Benchmark for CuBS2 (I-42d)

### Band gap
| source | value | notes |
|---|---|---|
| DFT (PBEsol) | 1.63 eV | calculated |
| r2SCAN-L | 1.92 eV | calculated |
| mBJ | 2.29 eV | calculated |
| GW (G0W0 from PBEsol) | 2.41 eV | calculated |
| EV93 | 1.96 eV | calculated |
| CAM-B3LYP | 5.75 eV | calculated |
| PBE0 | 3.47 eV | calculated |
| DFT (PBE) | 1.74 eV | calculated |
| PBEsol+D3(BJ) | 1.82 eV | calculated |
| r2SCAN+rVV10 | 1.91 eV | calculated |
| evGW0@r2SCAN | 2.50 eV | calculated |
| GW (G0W0 from r2SCAN) | 2.43 eV | calculated |
| HSE06 hybrid DFT | 2.76 eV | calculated |
| GW (G0W0 from HSE06) | 2.80 eV | calculated |
| expt. | 3.61 eV | powder, UV-Vis diffuse reflectance |

### Lattice constant c
| source | value | notes |
|---|---|---|
| DFT (PBE) | 9.074 Å | calculated |
| r2SCAN meta-GGA | 9.037 Å | calculated |
| HSE06 hybrid DFT | 8.948 Å | calculated |
| DFT (PBEsol) | 9.012 Å | calculated |
| expt. | 8.947 Å | powder X-ray diffraction |

### Lattice constant a
| source | value | notes |
|---|---|---|
| DFT (PBE) | 5.031 Å | calculated |
| r2SCAN meta-GGA | 4.988 Å | calculated |
| HSE06 hybrid DFT | 5.025 Å | calculated |
| DFT (PBEsol) | 4.946 Å | calculated |
| expt. | 5.044 Å | powder X-ray diffraction |